First-principles data

lithium nickel nitride (Li$_{2}$NiN) in P6/mmm / r2SCAN / density 3.37 g/cm³ / cohesive energy 3.54 eV/atom / states at Fermi level 0.129 per eV per atom
sodium orthosilicate in I-4 / HSE06 / calculated least direct gap 3.72 eV
Cd$_{3}$O$_{12}$Sc$_{2}$Si$_{3}$ in Ia-3d / r2SCAN / calculated least direct gap 3.72 eV
Ba$_{2}$OTe in P4/nmm / an optimally tuned hybrid with spin-orbit coupling / calculated band gap 3.2 eV; vs experiment: band gap = 2.93 eV (single crystal, optical absorption edge)
CsBaAl2Si2 in P-3m1 / r2SCAN / density 3.47 g/cm³ / energy above competing phases 41 meV/atom / cohesive energy 3.47 eV/atom / states at Fermi level 0.31 per eV per atom
sodium lutetium osmium hydride (NaLuOsH$_{6}$) in F-43m / r2SCAN / density 7.88 g/cm³ / energy above competing phases -106 meV/atom / cohesive energy 3.62 eV/atom
potassium technetium thallium hydride (KTcTlH$_{9}$) in R3 / r2SCAN / density 3.37 g/cm³ / cohesive energy 2.60 eV/atom
ZrPd2Zn in Pmma / r2SCAN / volume 16 Å³/atom
cubic silver oxide in Pn-3m / PBE / energy of formation -0.1 eV/atom; vs experiment: formation enthalpy = -0.1073 eV/atom (298.15 K)
C6H2O2NBr3 in C2/c / r2SCAN+D4 / net moment 0.0 μB/atom
lead tetrafluoride in F222 / PBE / volume 25 Å³/atom; vs experiment: PbF4 (I4/mmm): volume = 14.48 Å³/atom (diffraction)
RbTiF5 in No. 176, element: Ti / r2SCAN+U, harmonic / lowest optical phonon at Γ (negative if imaginary) by r2SCAN+U 47 cm⁻¹ / highest phonon at Γ without the LO shift by r2SCAN+U 686 cm⁻¹ / lowest phonon among the waves that double the cell (negative if imaginary) by r2SCAN+U 28 cm⁻¹ / most imaginary phonon (negative, or 0 if there is none) by r2SCAN+U 0 cm⁻¹ / top of the phonon spectrum by r2SCAN+U 744 cm⁻¹ / mean phonon frequency by r2SCAN+U 262 cm⁻¹
calcium nickel fluoride (CaNiF$_{5}$) in P-1 / r2SCAN+U / largest atomic moment 0.90 μB / magnetisation 0.00 T / lead of parallel spins over the best other order -32 meV per magnetic atom
LaPt4Cd in F-43m, compare: mixture / RPBE against the same mixture / energy in RPBE above the mixture of its competing phases -76 meV per atom
cadmium iron sulfide (CdFeS$_{2}$) in R-3m / r2SCAN / net moment 0.0 μB/atom
arsenic trioxide in Fdd2, gap: HSE06, wavelength: 589, thickness: 500 / r2SCAN+rVV10 with independent particles and HSE06's gap, at 589 nm / refractive index at 589 nm, if that lies below the direct gap 1.93 / birefringence at 589 nm, if that lies below the direct gap 0.140
FSTl$_{3}$ in Pnma / r2SCAN+rVV10 / density 8.44 g/cm³ / energy above competing phases 61 meV/atom / cohesive energy 3.15 eV/atom
nickel fluoride (Ni$_{5}$F$_{12}$) in C2/m / r2SCAN+U / density 4.57 g/cm³ / energy above competing phases 47 meV/atom / states at Fermi level 0.27 per eV per atom
europium monoxide in P6$_{3}$/mmc / r2SCAN+rVV10 / largest atomic moment 6.68 μB / magnetisation 2.53 T / size of the spin polarisation at Fermi level 100 % / lead of parallel spins over the best other order 42 meV per magnetic atom; vs experiment: EuO (phase not stated): saturation magnetisation = 2.3 T (20 K); EuO (rock salt, Fm-3m): ordered moment = 6.9 μB (for Eu)
magnesium technetium hydride (Mg$_{2}$TcH$_{7}$) in I4/mmm / r2SCAN / density 3.42 g/cm³ / energy above competing phases 347 meV/atom / cohesive energy 2.54 eV/atom / states at Fermi level 0.17 per eV per atom
YMn6Ge2 in I4/mmm / r2SCAN+rVV10 / net moment 0.8 μB/atom
B$_{2}$GeIr$_{5}$Sc$_{2}$ in P4/mbm / PBE / volume 14 Å³/atom
K14Co8O23 in Cm / r2SCAN+U / volume 17 Å³/atom
B$_{6}$O$_{9}$Te$_{2}$Zr in P321 / r2SCAN+rVV10 / volume 14 Å³/atom
As$_{4}$Be$_{3}$K$_{2}$Si in Cm / r2SCAN / electronic permittivity by r2SCAN 7.29
lithium actinium hafnium oxide (LiAcHfO$_{4}$) in P4/nmm / r2SCAN / net moment 0.0 μB/atom
lead fluoride in P-62m / PBE / energy of formation -2.3 eV/atom; vs experiment: PbF2 (phase not stated): formation enthalpy = -677 kJ/mol, or -2.34 eV/atom (298 K)
strontium lead nickel oxide (SrPb$_{2}$NiO$_{6}$) in R3 / r2SCAN+U / net moment 0.0 μB/atom
samarium silver germanide (SmAgGe) in P-62m / PBE / energy of formation -0.7 eV/atom
KLaBiFeO6 in C2/m / r2SCAN+U / density 6.71 g/cm³ / energy above competing phases 23 meV/atom
Ce$_{2}$MgNi$_{2}$ intermetallic in P4/mbm / r2SCAN (remark: the magnetic order is undecided) / largest atomic moment 0.50 μB / magnetisation 0.13 T / size of the spin polarisation at Fermi level 34 % / lead of parallel spins over the best other order 4 meV per magnetic atom
Cl$_{2}$NW in Cmcm, spin-paired calculation / r2SCAN+U+rVV10 / volume 24 Å³/atom